Computed values

GeSnC (I41md); r²SCAN; near-Fermi-level density of states (DOS, window half-width ≈ 0.2 eV): 0.298 states/eV per atom
ScSiTe3 (P-31m); r²SCAN+D3(BJ); volume: 30 Å3/atom
AgCu4Mg3Zn (Fmm2); GGA-PBEsol; formation enthalpy: 0.0 eV atom⁻¹
ZnRu2Nb (Fm-3m); HSE; volume: 14 Å3/atom
V3B4 (Immm), at 2 GPa; GGA-PBEsol; volume: 8 Å3/atom; vs experiment: V3B4 (Immm) at ambient pressure: volume = 8.52 Å³/atom (diffraction)
Ni3SbI3 (Pm); r²SCAN; near-Fermi-level density of states (DOS, window half-width ≈ 0.2 eV): 0.954 states/eV per atom
Ga4Mn3PdY2 (P-4m2); r²SCAN+rVV10; near-Fermi-level density of states (DOS, window half-width ≈ 0.2 eV): 0.533 states/eV per atom; spin polarisation near the Fermi level: -3.60 %; maximum site-projected spin moment: 4.010 μB
Mg10N4SeS3 (P1); HSE; bulk modulus K: 90 GPa
IrMo3N (Pm-3m); LDA (VWN); calculated VBM–CBM gap: 0.0 eV
Hg2Mg3S4Te (Imm2); GGA-PBEsol; formation enthalpy: -0.8 eV atom⁻¹
MnMg3O4 (Cmmm); HSE; Debye temperature derived from elastic moduli: 801.9 K
CdCu2La2 (Immm); GGA-PBEsol; volume: 23 Å3/atom
Mn2Li14O9 (P-3), under biaxial strain of +3% in the (0001) plane; HSE; net magnetization: 0.4 μB per atom
ordered Fe2Si1.5Ge1.5 (C222), -1.5% axial strain in the [001] direction; GGA-PBEsol; volume: 12 Å3/atom
SnGeSeTe (R3m); LDA (remark: doubtful: it includes the strain energy of another functional's geometry); formation enthalpy: -0.2 eV atom⁻¹
Sn2Ge2Pb3 (R3m); WC; calculated VBM–CBM gap: 0.0 eV